DFT results

According to PET-OMat-S (machine-learned potential), RuIr2Si6 [I4/mmm] has a bulk elastic modulus of 179 GPa. According to PBE+U, tetragonal VCuOTe [P4/nmm, #129] (+1% biaxial strain in the (001) plane) has a density of states N(E) averaged over approximately EF ± 0.2 eV of 0.268 states/eV per atom, an electron spin polarization in an energy window around EF of 55.84 % and a largest on-site spin moment of 2.021 μ_B. In the lab, unstrained Sc2O3 (Ia-3) shows a band gap of 5.7 eV. At the HSE03 level, rhombohedral scandia [R-3c, #167] (-3% uniaxial strain along [1-100], other dimensions held) shows a calculated energy band gap of 5.85 eV. At the PBEsol level, a free-standing 2D crystal of chromium triiodide shows a calculated energy band gap of 1.24 eV. According to r2SCAN, V3B4 [Immm] has a density of states N(E) averaged over approximately EF ± 0.2 eV of 0.385 states/eV per atom. At the PET-OMat-S (machine-learned potential) level, hexagonal CoIrMn2Ge2 [P-6m2, #187] shows an E_form of -0.19 eV/atom. According to PET-OMAD-S (machine-learned potential), orthorhombic Nb2TaP3 [Fdd2, #43] has a volume per atom of 15.5 Å^3/atom. According to PBEsol, orthorhombic NbV2TiO8 [Cmmm, #65] (remark: doubtful: it includes the strain energy of another functional's geometry) has an E_form of -2.77 eV/atom. At the PET-MAD-S 1.6 (machine-learned potential) level, monoclinic Zr3HfC2N2 [Cm, #8] shows an E_form of -1.60 eV/atom. At the PBEsol level, orthorhombic Cd3SeTe2 [Imm2, #44] shows a me* of 0.05 m₀. As measured, unstrained MnSi (P213) has a volume of 11.84 Å³/atom (diffraction). According to MACE-MPA-0 (machine-learned potential), B20 manganese monosilicide [P213, #198] (+0.5% biaxial strain in the (001) plane) has a volume per atom of 11.9 Å^3/atom. At the PBEsol level, tetragonal Sn3CaSe2S2 [P4/mmm, #123] (+1% biaxial strain in the (001) plane) shows a volume per atom of 25.3 Å^3/atom.